We ran rVV10 on CaB6 [Pm-3m] and found that its C33 is 434 GPa, its C44 is 41.7 GPa and its C66 is 41.7 GPa.
When β-Ti3Au [Pm-3n] is calculated with vdW-DF3-opt2, the spin magnetic moment μS on the titanium atom is 0.00 μB.
When LiNbO3 (R3c) is measured, the bulk modulus is 112 GPa. When trigonal LiNbO3 is calculated with PBE, the B0 is 103 GPa.
In experiments on SmAlO3 (Pnma), the static permittivity is 19. When SmAlO3 [Pnma] is calculated with HSEsol, the ε(0) is 17.9.
We ran r2SCAN+rVV10, corrected for spin-orbit coupling on AgPd(IO3)3 [P-1] and found that its ΔHf is -0.34 eV atom⁻¹.
As measured, SrPbO3 (Pnma) has a formation enthalpy of -949.4 kJ/mol (powder, 298.15 K, isoperibol solution calorimetry in 6M HCl). When orthorhombic SrPbO3 is calculated with revPBE, the ΔHf is -1.56 eV atom⁻¹.
Measurements on AlP (F-43m) find a formation enthalpy of -166.5 kJ/mol (single crystal, 298 K). We ran optB86b-vdW on B3 AlP and found that its ΔHf is -0.66 eV atom⁻¹.
We ran BLYP, Reuss's bound, as under hydrostatic pressure on malayaite (CaSnSiO5) and found that its B0 is 96 GPa.